{"formula": "sodium trifluoromanganate", "sg": "Pm-3m, cubic", "xc": "DFT-PBEsol", "formation energy [eV/atom]": -2.4}
{"formula": "Sn2SSe", "sg": "R-3m, rhombohedral", "case": "on the lattice of Pb2SSe", "xc": "MACE-MPA-0 (machine-learned potential)", "bulk modulus [GPa]": 35}
{"formula": "CoFeN2", "sg": "P-4m2, tetragonal", "xc": "PET-OMat-S (machine-learned potential)", "shear modulus (Hill average) [GPa]": 48.46, "Young's modulus (Hill average) [GPa]": 136.8, "elastic constant C11 [GPa]": 337.1, "elastic constant C12 [GPa]": 207.4, "elastic constant C13 [GPa]": 233.6, "elastic constant C33 [GPa]": 306.4}
{"formula": "In5AlN6", "sg": "P31m, trigonal", "xc": "SCAN", "hole mass (harmonic mean over directions) [m_e]": 0.234}
{"formula": "Nb2NiCo3", "sg": "P6_3/mmc, hexagonal", "xc": "DFT-r2SCAN", "formation energy [eV/atom]": 0.0}
{"formula": "YInN2", "sg": "R-3m", "xc": "DFT (LDA)", "formation energy [eV/atom]": -1.1}
{"formula": "LiIn5Te8", "sg": "C2, monoclinic", "xc": "DFT-PBEsol", "theoretical smallest direct gap [eV]": 0.430}
{"formula": "In2AlSb3", "sg": "I-4m2, tetragonal", "xc": "DFT-PBE", "volume [Å³/atom]": 35}
{"formula": "cubic barium metatitanate", "sg": "Pm-3m, cubic", "xc": "DFT-PBEsol", "energy relative to the Amm2 structure [meV/atom]": 5.09}
{"formula": "Ag2InGaS4", "sg": "I-4, tetragonal", "xc": "PET-OMat-S (machine-learned potential)", "volume [Å³/atom]": 24}
{"formula": "CuTiN2", "sg": "P63/mmc", "xc": "DFT-PBEsol", "volume [Å³/atom]": 9}
{"formula": "Ge2SeTe", "case": "sheet", "xc": "r2SCAN+rVV10", "theoretical smallest direct gap [eV]": 0.814}
{"formula": "B2 CoAl", "sg": "Pm-3m", "case": "-1% uniaxial strain along [111]", "xc": "DFT-PBE", "lowest optical phonon at the zone centre (negative if imaginary) [cm⁻¹]": 325.4}
{"formula": "PdRuCo8", "sg": "P2/m, monoclinic", "case": "-1% biaxial strain in the (010) plane", "xc": "DFT-PBEsol", "density of states within about 0.2 eV of the Fermi level [states/eV per atom]": 1.266, "spin polarisation near the Fermi level [%]": -37.74, "largest spin moment on one atom [μB]": 1.757, "energy relative to the unstrained cell [meV/atom]": 3.173, "mean in-plane stress, positive in tension [GPa]": -4.427}
{"formula": "HfZr2WF12", "sg": "R-3m, rhombohedral", "case": "+1.5% uniaxial strain along [1-100]", "xc": "PET-OMat-S (machine-learned potential)", "energy relative to the unstrained cell [meV/atom]": 0.262, "uniaxial stress, positive in tension [GPa]": 0.389}
{"formula": "CuAu-ordered InGaP2", "sg": "P-4m2", "case": "+1.5% uniaxial strain along [110]", "xc": "GFN1-xTB (tight binding)", "lowest optical phonon at the zone centre (negative if imaginary) [cm⁻¹]": 69.98}
{"formula": "diindium trisulfide", "sg": "R-3m, rhombohedral", "case": "-1.5% biaxial strain in the (0001) plane", "xc": "r2SCAN+rVV10", "energy relative to the unstrained cell [meV/atom]": 5.102, "mean in-plane stress, positive in tension [GPa]": -2.417}
{"formula": "molybdenum monophosphide", "sg": "P-6m2, hexagonal", "case": "+2% biaxial strain in the (10-10) plane, other dimensions held", "xc": "SevenNet-l3i5 (machine-learned potential)", "lowest optical phonon at the zone centre (negative if imaginary) [cm⁻¹]": 284.5}
{"formula": "CoAgTe4", "sg": "P2/m", "xc": "DFT (LDA)", "remark": "doubtful: it includes the strain energy of another functional's geometry", "formation energy [eV/atom]": -0.1}
{"formula": "ErScAuGa", "sg": "F-43m, cubic", "xc": "PET-OMat-S (machine-learned potential)", "volume [Å³/atom]": 21}
{"formula": "antimony sesquioxide", "sg": "P-3m1, trigonal", "lab value": "Sb2O3 (Pccn): highest zone-centre phonon 683.3 cm⁻¹ (powder, Raman)", "xc": "r2SCAN+D4", "remark": "without LO-TO splitting", "highest zone-center phonon [cm-1]": 466}
{"formula": "YGaAlN3", "sg": "P3m1, trigonal", "xc": "DFT-PBE", "density [g/cm³]": 5.730, "mean distance to the nearest neighbour [Å]": 2.182, "lattice constant a [Å]": 3.164, "lattice constant c [Å]": 7.607, "mean distance from the Ga site to its 6 nearest neighbours [Å]": 2.195}
{"formula": "matlockite-type SrFCl", "xc": "DFT-r2SCAN", "theoretical band gap [eV]": 6.5}
{"formula": "Pb2LuNbO6", "sg": "Fm-3m", "xc": "DFT-PBEsol", "remark": "doubtful", "formation energy [eV/atom]": -2.3}